First-principles data

Cu3Zr2TiN6 (space group C2/m) by DFT (PBEsol) -> volume 11 A^3/atom
AuNNb3 (space group Pm-3m, No. 221) by DFT (PBEsol) -> volume 15 A^3/atom
MgSnSeO6 (space group P312) by r2SCAN meta-GGA -> volume 11 A^3/atom
CO2 (space group Pna21, No. 33) by PBEsol+D3 -> volume 7 A^3/atom; vs measured: CO2 (Pa-3): volume = 14.82 Å³/atom (150 K, diffraction)
AuLaO2 (space group R-3m, No. 166) by HSE06 hybrid DFT -> volume 19 A^3/atom
Mg3ZnSi2O8 (space group Cm), +2% uniaxial strain along [001] by HSE06 hybrid DFT -> volume 9 A^3/atom
SiTa2 (space group P-3m1, No. 164), under biaxial strain of -1% in the (10-10) plane by HISS -> volume 17 A^3/atom
AgAl3As2Se2 (space group P-4m2, No. 115) by r2SCAN meta-GGA -> volume 24 A^3/atom
O8Sn3Sr2 (space group C2/m, No. 12) by rigid-ion Morse (force field) -> volume 15 A^3/atom
O6SbTeTl (space group P312, No. 149) by r2SCAN0 -> volume 16 A^3/atom
KLuTe2 (space group R-3m, No. 166) by DFT-LDA -> volume 32 A^3/atom
Ga4In2La2PdPt (space group C222, No. 21) by r2SCAN+D3(BJ) -> volume 21 A^3/atom